Calculated properties

- tetragonal WO3 [P4/ncc], (100) facet, 10.5 Å thick film: DFT-PBEsol ionization energy 8.62 eV
- Ge2SSe [Pmc21], sheet, 2 layers: rev-vdW-DF2 (remark: doubtful) ionization energy 4.76 eV [experiment: Ge2SSe (alloy, Pnma): ionisation energy 5.6 eV (XPS)]
- CrPS4 [C2/m], sheet, 1 layer: rev-vdW-DF2 ionization energy 5.86 eV
- mohite (SnCu2S3), (010) facet, 11.4 Å thick film: DFT-PBEsol ionization energy 4.96 eV [experiment: SnCu2S3 (Cc): ionisation energy 5.18 eV (powder, photoemission yield spectroscopy)]
- W3S4Se2 [Cm], isolated sheet, layer count 2: HSE06@PBE (remark: doubtful) ionization energy 4.81 eV
- Al2InSbAs2 [Imm2], (100) facet, 8.4 Å thick film: DFT-HSE06 ionization energy 5.35 eV
- BiSb5Se3Te6 [Cm], isolated sheet, layer count 2: PBE+D3(BJ) ionization energy 4.79 eV
- GaInSe2 [C2/m], isolated sheet, layer count 4: r²SCAN+D3(BJ) ionization energy 5.56 eV
- CdZnCl4 [C2/m], sheet, 1 layer: optB88-vdW ionization energy 8.06 eV
- Sn2S3Se [Cm], isolated sheet, 1 layer thick: PBE+D3(BJ) (remark: doubtful) ionization energy 6.21 eV
- MoW2S6 [Cm], isolated sheet, layer count 2: rev-vdW-DF2 (remark: doubtful) ionization energy 5.63 eV
- CdCl2 [P-4m2], isolated sheet, layer count 3: PBE+D3(BJ) ionization energy 7.83 eV